Q: What does r²SCAN+U give for AgFeO2 (C2/c)?
A: The frequency of the highest phonon mode is 622 1/cm, the centroid of the phonon DOS is 295 1/cm, the Debye temperature ΘD based on the mean phonon frequency ⟨ω⟩ is 565 K, the widest gap in the phonon density of states is 0 1/cm, the vibrational zero-point energy is 54.8 meV per atom and the constant-volume specific heat capacity at 298 K is 0.419 J g⁻¹ K⁻¹.

Task: estimate the DFT-r2SCAN result for TcBe₂₂ (Fd3̄m, #227).
Answer: frequency of the highest phonon mode 919 1/cm, centroid of the phonon DOS 494 1/cm, Debye temperature ΘD based on the mean phonon frequency ⟨ω⟩ 948 K, widest gap in the phonon density of states 0 1/cm, vibrational zero-point energy 91.9 meV per atom and constant-volume specific heat capacity at 298 K 1.23 J g⁻¹ K⁻¹

Q: What does DFT-r2SCAN give for BaAs2O6 (P-31m)?
A: The frequency of the highest phonon mode is 771 1/cm, the highest LO phonon frequency at Γ is 771 1/cm, the centroid of the phonon DOS is 412 1/cm, the Debye temperature ΘD based on the mean phonon frequency ⟨ω⟩ is 790 K, the widest gap in the phonon density of states is 7 1/cm and the vibrational zero-point energy is 76.5 meV per atom.

Q: What does DFT-r2SCAN give for NaMgBO₃ (C2/c, #15)?
A: The frequency of the highest phonon mode is 1415 1/cm, the highest LO phonon frequency at Γ is 1411 1/cm, the centroid of the phonon DOS is 478 1/cm, the Debye temperature ΘD based on the mean phonon frequency ⟨ω⟩ is 916 K, the widest gap in the phonon density of states is 233 1/cm and the vibrational zero-point energy is 88.8 meV per atom.

Task: estimate the r²SCAN+rVV10 result for Rb₂SnAs₂ (Ibam, #72).
Answer: frequency of the highest phonon mode 237 1/cm, centroid of the phonon DOS 105 1/cm, Debye temperature ΘD based on the mean phonon frequency ⟨ω⟩ 201 K, widest gap in the phonon density of states 19 1/cm, vibrational zero-point energy 19.5 meV per atom and constant-volume specific heat capacity at 298 K 0.276 J g⁻¹ K⁻¹

Task: estimate the r²SCAN+U result for MgVF₄ (Cmmm, #65).
Answer: frequency of the highest phonon mode 606 1/cm, highest LO phonon frequency at Γ 606 1/cm, centroid of the phonon DOS 306 1/cm, Debye temperature ΘD based on the mean phonon frequency ⟨ω⟩ 588 K, widest gap in the phonon density of states 0 1/cm and vibrational zero-point energy 57.0 meV per atom

Task: estimate the DFT-r2SCAN result for CuZrNS (R3̄m, #166).
Answer: frequency of the highest phonon mode 676 1/cm, highest LO phonon frequency at Γ 654 1/cm, centroid of the phonon DOS 272 1/cm, Debye temperature ΘD based on the mean phonon frequency ⟨ω⟩ 521 K, widest gap in the phonon density of states 64 1/cm and vibrational zero-point energy 50.5 meV per atom

Q: What does r²SCAN+rVV10 give for K₂NaGaAs₂ (Ibam, #72)?
A: The frequency of the highest phonon mode is 235 1/cm, the highest LO phonon frequency at Γ is 233 1/cm, the centroid of the phonon DOS is 135 1/cm, the Debye temperature ΘD based on the mean phonon frequency ⟨ω⟩ is 260 K, the widest gap in the phonon density of states is 0 1/cm and the vibrational zero-point energy is 25.2 meV per atom.

Task: estimate the DFT-r2SCAN result for BeSiAsP (Cc, #9).
Answer: frequency of the highest phonon mode 596 1/cm, highest LO phonon frequency at Γ 596 1/cm, centroid of the phonon DOS 342 1/cm, Debye temperature ΘD based on the mean phonon frequency ⟨ω⟩ 656 K, widest gap in the phonon density of states 66 1/cm and vibrational zero-point energy 63.6 meV per atom

Task: estimate the r²SCAN+U result for Mg₁₄MnVO₁₆ (P4/mmm, #123).
Answer: frequency of the highest phonon mode 688 1/cm, highest LO phonon frequency at Γ 686 1/cm, centroid of the phonon DOS 387 1/cm, Debye temperature ΘD based on the mean phonon frequency ⟨ω⟩ 741 K, widest gap in the phonon density of states 0 1/cm and vibrational zero-point energy 71.9 meV per atom

Q: What does DFT-r2SCAN give for BaCuSi₄O₁₀ (Han blue) (P4/ncc, #130)?
A: The frequency of the highest phonon mode is 1292 1/cm.

Task: estimate the DFT-r2SCAN result for BaCO₃ (barium carbonate) (C2/c, #15).
Answer: frequency of the highest phonon mode 1533 1/cm, highest LO phonon frequency at Γ 1533 1/cm, centroid of the phonon DOS 500 1/cm, Debye temperature ΘD based on the mean phonon frequency ⟨ω⟩ 959 K, widest gap in the phonon density of states 420 1/cm and vibrational zero-point energy 92.9 meV per atom

Task: estimate the r²SCAN+U result for RbMnF4·H2O (C2/c).
Answer: frequency of the highest phonon mode 3641 1/cm, highest LO phonon frequency at Γ 3641 1/cm, centroid of the phonon DOS 585 1/cm, Debye temperature ΘD based on the mean phonon frequency ⟨ω⟩ 1123 K, widest gap in the phonon density of states 1886 1/cm and vibrational zero-point energy 108.8 meV per atom

Q: What does DFT-r2SCAN give for NiCN₂ (nickel carbodiimide) (P6₃/mmc, #194)?
A: The frequency of the highest phonon mode is 2174 1/cm, the highest LO phonon frequency at Γ is 2174 1/cm, the centroid of the phonon DOS is 568 1/cm, the Debye temperature ΘD based on the mean phonon frequency ⟨ω⟩ is 1089 K, the widest gap in the phonon density of states is 688 1/cm and the vibrational zero-point energy is 105.6 meV per atom.

Task: estimate the DFT-r2SCAN result for KCu₃S₂ (C2/m, #12).
Answer: frequency of the highest phonon mode 328 1/cm, centroid of the phonon DOS 153 1/cm, Debye temperature ΘD based on the mean phonon frequency ⟨ω⟩ 294 K, widest gap in the phonon density of states 14 1/cm, vibrational zero-point energy 28.5 meV per atom and constant-volume specific heat capacity at 298 K 0.481 J g⁻¹ K⁻¹

Q: What does DFT-r2SCAN give for La₃Ni₂B₂N₃ (I4/mmm, #139)?
A: The frequency of the highest phonon mode is 1014 1/cm, the centroid of the phonon DOS is 300 1/cm, the Debye temperature ΘD based on the mean phonon frequency ⟨ω⟩ is 575 K, the widest gap in the phonon density of states is 490 1/cm, the vibrational zero-point energy is 55.7 meV per atom and the constant-volume specific heat capacity at 298 K is 0.344 J g⁻¹ K⁻¹.
Measurements on it find a Debye temperature of 303 K (polycrystal, calorimetric, T^3 term of the normal-state heat capacity in 9 T).